Task: estimate the r2SCAN meta-GGA result for K2ZnGeS4 (I-4).
Answer: atomic volume 25.1 Å^3/atom

Q: What does HSE06 hybrid DFT give for BaSr4Ti5O15 (P4/mmm)?
A: The atomic volume is 12.0 Å^3/atom.

Task: estimate the HSE06 hybrid DFT result for Na2Mg3SnS6 (C2/m).
Answer: atomic volume 19.1 Å^3/atom

Q: What does r2SCAN meta-GGA give for Fe2Co2Ge (R-3m)?
A: The atomic volume is 11.6 Å^3/atom.

Task: estimate the r2SCAN meta-GGA result for Ru5Rh4 (I4/mmm).
Answer: atomic volume 13.6 Å^3/atom

Task: estimate the r2SCAN meta-GGA result for Gd3Ni7B2 (P6_3/mmc).
Answer: atomic volume 13.2 Å^3/atom

Q: What does r2SCAN meta-GGA give for SrNH (Pnma)?
A: The atomic volume is 13.9 Å^3/atom.

Task: estimate the r2SCAN meta-GGA result for TiMnGa2 (P4/mmm).
Answer: atomic volume 14.9 Å^3/atom

Task: estimate the r2SCAN meta-GGA result for MnCr2Se4 (C2/m).
Answer: atomic volume 20.5 Å^3/atom

Task: estimate the r2SCAN+rVV10 result for AgHg2BS4 (Pmn2_1).
Answer: atomic volume 20.5 Å^3/atom

Q: What does r2SCAN meta-GGA give for ZrZn (Pm-3m)?
A: The atomic volume is 18.4 Å^3/atom.
Measurements on it find a volume of 18.56 Å³/atom (diffraction).

Task: estimate the HSE06 hybrid DFT result for Ca2Bi2O5 (P21/m).
Answer: atomic volume 18.3 Å^3/atom

Q: What does r2SCAN meta-GGA give for RbSc2Cl6 (C2/m)?
A: The atomic volume is 30.4 Å^3/atom.

Q: What does HSEsol give for BiIn24Al7N32 (P1)?
A: The atomic volume is 14.0 Å^3/atom.

Q: What does DFT (PBEsol) give for Y2Cu2Zn (Immm)?
A: The atomic volume is 18.9 Å^3/atom.

Q: What does HSE06 hybrid DFT give for Bi8In3Nb4BO28 (P2/m) (nonmagnetic calculation)?
A: The atomic volume is 13.5 Å^3/atom.

Task: estimate the r2SCAN+rVV10 result for Tl2SiS3 (P-1).
Answer: atomic volume 25.8 Å^3/atom

Q: What does r2SCAN meta-GGA give for Ag7CoCr8Zr8S32 (Fmm2)?
A: The atomic volume is 20.4 Å^3/atom.

Task: estimate the r2SCAN+rVV10 result for LiScO2 (I41/amd).
Answer: atomic volume 10.0 Å^3/atom

Q: What does DFT (PBEsol) give for TaBe (Cmcm)?
A: The atomic volume is 12.8 Å^3/atom.

Task: estimate the r2SCAN+rVV10 result for SrRhSn4 (Cmcm).
Answer: atomic volume 24.7 Å^3/atom

Task: estimate the r2SCAN meta-GGA result for Ba2CaIrO6 (Fm-3m).
Answer: atomic volume 14.7 Å^3/atom
Experimentally, it has a volume of 14.63 Å³/atom (298 K, diffraction).

Task: estimate the r2SCAN meta-GGA result for Cu3PS4 (P-43m) (nonmagnetic calculation).
Answer: atomic volume 22.7 Å^3/atom
Experimentally, Cu3PS4 (Pmn21) has a volume of 17.52 Å³/atom (diffraction).

Task: estimate the vdW-DF-cx result for Sn2O3 (R-3).
Answer: atomic volume 17.0 Å^3/atom